## PbSiGe$_6$C$_2$ in Pmm2, No. 25, superlattice with a 2 + 2 repeat
GGA-PBEsol results
remark: doubtful
electronic DOS in a window of about ±0.4 eV centered on the Fermi energy: 0.211 states/eV per atom

## Ga$_3$In$_3$As$_2$Sb$_4$ in C222, No. 21, superlattice with a 2 + 2 repeat
HSE results
calculated bandgap energy: 0.0 eV

## VTi$_5$ in P$\bar{6}$2m, No. 189
revTPSS results
electronic DOS in a window of about ±0.4 eV centered on the Fermi energy: 1.462 states/eV per atom

## LaFI$_2$, 2D form, bilayer, 180° twist, I on top of F
HSE06+D3 results
EA: 3.4 eV

## Ca2SiGeO6 in Fm-3m, 1 + 1 superlattice
HSE results
mean atomic volume: 10 Å3/atom

## Co$_8$RhIr in P2$_1$/m, No. 11, superlattice with a 2 + 2 repeat
GGA-PBEsol results
electronic DOS in a window of about ±0.4 eV centered on the Fermi energy: 1.365 states/eV per atom
spin polarisation in the vicinity of the Fermi level: -30.29 %
largest atomic spin magnetic moment: 1.672 Bohr magnetons

## Hf2Ti2In2AlGa in Pmm2, superlattice with 1/1 periodicity
r2SCAN+SOC results
electronic DOS in a window of about ±0.4 eV centered on the Fermi energy: 0.665 states/eV per atom

## Cu2GeSe3 in Cc
GGA-PBEsol results
lattice constant a: 6.758 angstrom
lattice parameter b: 11.76 angstrom
lattice constant c: 6.807 angstrom
ρ: 5.679 g/cm^3
mean nearest-neighbour distance: 2.377 angstrom
conventional unit cell angle β: 109.3 deg
measured: a = 6.77, b = 11.862, c = 6.771 Å (single crystal, 293 K, single-crystal X-ray diffraction, on the paper's own axes); Cu2GeSe3 (monoclinic): density 5.622 g/cm³ (calculated from lattice parameters, X-ray)

## InSc$_3$S$_6$ in R3, No. 146
GGA-PBEsol results
heat of formation: -1.6 eV per atom

## Ta3Ag in P4/mmm
r²SCAN results
mean atomic volume: 18 Å3/atom

## In$_2$PdCuAu$_6$ in P3m1, No. 156, superlattice with a 2 + 2 repeat
PET-OMat-S (machine-learned potential) results
heat of formation: -0.1 eV per atom

## Ni$_4$PdFe in P$\bar{3}$m1, No. 164, superlattice with a 1 + 1 repeat
PBEsol+DMFT results
largest long-lived d-shell local moment in the paramagnetic state: 2.108 Bohr magnetons
maximum instantaneous local moment of a d shell: 2.526 Bohr magnetons

## Ga$_4$Se$_4$TeS in Imm2, No. 44, superlattice with a 1 + 1 repeat
SevenNet-0 (machine-learned potential) results
Voigt–Reuss–Hill shear modulus: 11.80 GPa
Young's modulus (Voigt–Reuss–Hill average): 29.83 GPa
highest phonon frequency at q = 0 for the cell used in the calculation: 335.0 cm^-1
polycrystalline Poisson's ratio ν (Hill average): 0.264
longitudinal acoustic velocity (polycrystalline average): 2.946 km/s
polycrystalline transverse sound velocity: 1.669 km/s

## PbCsP in R3m, No. 160
LAK results
heat of formation: -0.4 eV per atom

## KNaIn2As2 in Cm, 1 + 1 superlattice
GGA-PBEsol results
calculated bandgap energy: 0.2 eV

## MoCoNi3 in Cm
GGA-PBEsol results
ρ: 9.827 g/cm^3
mean nearest-neighbour distance: 2.476 angstrom
lattice constant a: 7.943 angstrom
lattice parameter b: 3.514 angstrom
lattice constant c: 5.609 angstrom
conventional unit cell angle β: 134.4 deg

## TaNbCo8Cu2 in P-4m2, 1 + 1 superlattice
WC results
electronic DOS in a window of about ±0.4 eV centered on the Fermi energy: 1.273 states/eV per atom
spin polarisation in the vicinity of the Fermi level: -42.40 %
largest atomic spin magnetic moment: 0.679 Bohr magnetons

## LuLaO$_3$ in P2/c, No. 13, superlattice with a 2 + 2 repeat
MACE-MPA-0 (machine-learned potential) results
mean atomic volume: 15 Å3/atom

## IrAgBa$_2$S$_4$ in Amm2, No. 38, superlattice with a 2 + 2 repeat
LDA results
heat of formation: -1.3 eV per atom

## Ga2BiSb in P-4m2, 4 + 4 superlattice
PET-OMAD-S (machine-learned potential) results
mean atomic volume: 30 Å3/atom

## CoPt$_2$W in Ama2, No. 40
r2SCAN+rVV10 results
remark: doubtful: it includes the strain energy of another functional's geometry
heat of formation: -0.1 eV per atom

## Pd2Pt2NiCu3 in P4/mmm, 2 + 2 superlattice
GGA-PBEsol results
heat of formation: -0.1 eV per atom

## Cd$_2$SrBaSb$_4$ in P4mm, No. 99, superlattice with a 1 + 1 repeat
r²SCAN results
ρ: 6.233 g/cm^3
mean nearest-neighbour distance: 3.149 angstrom
lattice constant a: 4.531 angstrom
lattice constant c: 12.16 angstrom
avg. distance from Ba to its 12 NNs: 3.772 angstrom
avg. distance from Sr to its 12 NNs: 3.649 angstrom

## ordered Mo$_{0.5}$W$_{0.5}$Pt$_2$ in Pmmm, No. 47, superlattice with a 1 + 1 repeat
PBEsol+DMFT results
largest long-lived d-shell local moment in the paramagnetic state: 0.138 Bohr magnetons
maximum instantaneous local moment of a d shell: 1.790 Bohr magnetons
QP mass enhancement: 1.048

## AlFeMn$_2$ in P4/mmm, No. 123
AM05 results
electronic DOS in a window of about ±0.4 eV centered on the Fermi energy: 0.975 states/eV per atom
spin polarisation in the vicinity of the Fermi level: 10.21 %
largest atomic spin magnetic moment: 1.813 Bohr magnetons

## AuRhSr$_4$ in P4/mmm, No. 123, superlattice with a 1 + 1 repeat
PET-OMat-S (machine-learned potential) results
compression modulus: 28 GPa

## AgCeGe in P6$_3$mc, No. 186
GGA-PBEsol results
heat of formation: -0.5 eV per atom

## GaPt$_2$V in P6$_3$/mmc, No. 194
mBEEF results
electronic DOS in a window of about ±0.4 eV centered on the Fermi energy: 0.883 states/eV per atom
spin polarisation in the vicinity of the Fermi level: 46.51 %
largest atomic spin magnetic moment: 1.529 Bohr magnetons

## Sc4SnGeS2 in P2/m, 1 + 1 superlattice
GGA-PBEsol results
heat of formation: -1.3 eV per atom

## TiSeHBr in R3m, No. 160
TM results
remark: doubtful: it includes the strain energy of another functional's geometry
heat of formation: -1.0 eV per atom

## CdBr$_2$, 2D form, bilayer, one layer rotated by 180°, Br directly above Br
rev-vdW-DF2 results
calculated bandgap energy: 3.0 eV

## BSe, 2D form, bilayer, one layer rotated by 180°, Se directly above Se
HSE06+D3 results
lattice constant a: 3.218 angstrom
mean nearest-neighbour distance: 1.894 angstrom
separation of the outermost nuclei along the surface normal: 11.28 angstrom
centre-to-centre interlayer spacing: 7.715 angstrom